rhombohedral aluminum(III) oxide (R3m); DFT (PBEsol); V/N: 9.1 Å³/atom; vs observed: Al2O3 (R-3c): volume 8.47 Å³/atom (300 K, diffraction)
CoAl (R-3m), (10-11) surface, 4.7 Å film; DFT (PBE); mean nearest-neighbour distance: 2.374 Å; z<sub>max</sub> − z<sub>min</sub> of the slab's atomic positions: 3.373 Å; minimum nearest-neighbour distance: 2.345 Å
cubic sodium hydride (Fm-3m), Mg replacing Na, site fraction 1/16; DFT (r2SCAN); substitution energy: 1.80 eV
Sr2TiSnO6 (Fm-3m); DFT (PBE); V/N: 13.1 Å³/atom
hexagonal tin monocarbide (P6<sub>3</sub>mc), neutral Sn antisite on the C site (site 1 of 3), 48-atom supercell; hybrid DFT (HSE06); calculated largest eigenvalue gap in the neighborhood of the Fermi level: 0.294 eV; calculated energy gap between occupied and unoccupied states: 0.294 eV
hexagonal gallium monotelluride, sheet, 2-layer; PBE+D3; calculated E<sub>g</sub>^dir: 1.337 eV; vs observed: GaTe (P63/mmc): smallest direct gap 1.45 eV (film, optical transmission)
hexagonal MoSeTe (P6<sub>3</sub>mc); PET-OMAD-S+D3(BJ) (machine-learned potential); V/N: 20.6 Å³/atom
trigonal SnSSe (P3m1), sheet, 4-layer; r2SCAN+D3(BJ) (remark: doubtful); E<sub>vac</sub> − E<sub>VBM</sub>: 6.50 eV
rhombohedral Al<sub>5</sub>PAs<sub>3</sub>Sb (R3m), neutral Al vacancy (next to 4 As), vs. pure elements, 40 atoms/cell; LAK (remark: doubtful: it includes the strain energy of another functional's geometry); formation energy E<sub>f</sub>: 3.63 eV
lanthanum tritelluride, neutral Te vacancy (4-fold site) in a sheet, 32-atom supercell; DFT (r2SCAN) (remark: doubtful); WF: 5.63 eV
ScInSi2O7 (C2); DFT (r2SCAN); unit cell dimension a: 6.598 Å; lattice constant b: 8.583 Å; cell parameter along the c axis: 4.706 Å; calculated density: 4.191 g/cm3; mean nearest-neighbour distance: 1.714 Å; mean nearest-neighbour (NN) distance of indium for a coordination number of 6: 2.185 Å
trigonal SnTiS<sub>2</sub>Se<sub>2</sub> (P3m1), In replacing Sn, site fraction 1/4; optB88-vdW; near-Fermi-level density of states (DOS, window half-width ≈ 0.4 eV): 0.266 states/eV per atom
rhombohedral AlInMgO<sub>4</sub> (11-20) surface (R3m), 5.0 Å thick film; DFT (PBE); mean nearest-neighbour distance: 1.914 Å; z<sub>max</sub> − z<sub>min</sub> of the slab's atomic positions: 3.569 Å; minimum nearest-neighbour distance: 1.790 Å
orthorhombic Co<sub>9</sub>NbTi<sub>2</sub> (Cmmm); DFT (r2SCAN); unit cell dimension a: 5.037 Å; lattice constant b: 15.11 Å; cell parameter along the c axis: 3.562 Å
rhombohedral TaTiCN (R3m), P replacing N, 14.3% P doping; DFT (PBE); near-Fermi-level density of states (DOS, window half-width ≈ 0.4 eV): 0.346 states/eV per atom
Se2S (C2); r2SCAN+D3(BJ) (remark: doubtful: it relaxed to a cell whose proportions differ from the given one's by over 8%); V/N: 26.2 Å³/atom
rock-salt lanthanum monoarsenide (001) surface, 15.5 Å thick film; DFT (r2SCAN) (remark: doubtful: the gap is so narrow that the bands may be crossed or inverted); calculated E<sub>g</sub>^dir: 0.071 eV
orthorhombic GaLiNa<sub>2</sub>As<sub>2</sub> (Cmce), Si replacing As (site 1 of 2), site fraction 1/8; BLYP+D3 (remark: doubtful: it includes the strain energy of another functional's geometry); substitution energy: 2.07 eV
orthorhombic MoW<sub>3</sub>Si<sub>8</sub> (Pmmm), neutral W vacancy (site 2 of 2), 24-atom supercell; DFT (PBE); average displacement of first-nearest-neighbor atoms away from the defect site: -0.058 Å; maximum displacement of a host atom from its unrelaxed position: 0.072 Å
monoclinic Ga<sub>2</sub>InAl<sub>2</sub>Sb<sub>5</sub> (C2); DFT (PBEsol); mean nearest-neighbour (NN) distance of indium for a coordination number of 4: 2.809 Å; mean nearest-neighbour (NN) distance of aluminum for a coordination number of 4: 2.672 Å
trigonal SiSn (11-20) surface (P3m1), hydrogen-terminated film, 4.3 Å thick; DFT (PBE); E<sub>vac</sub> − E<sub>VBM</sub>: 5.04 eV
orthorhombic ditantalum pentoxide (010) surface (Pmmn), 19.7 Å thick film; revPBE; calculated VBM–CBM gap: 1.10 eV; vs observed: bulk Ta2O5 (Amm2): band gap 4.0 eV (powder, diffuse reflectance)
orthorhombic Sn<sub>2</sub>Si<sub>3</sub>CGe<sub>4</sub> (Imm2), In replacing Si (site 3 of 3), site fraction 1/9; DFT (LDA); near-Fermi-level density of states (DOS, window half-width ≈ 0.4 eV): 0.178 states/eV per atom
NiAs-type CuSn (P6<sub>3</sub>/mmc), neutral Cu vacancy, 32-site supercell, μ_Cu at the Cu-rich limit; DFT (r2SCAN) (remark: doubtful: it includes the strain energy of another functional's geometry); formation energy E<sub>f</sub>: 0.35 eV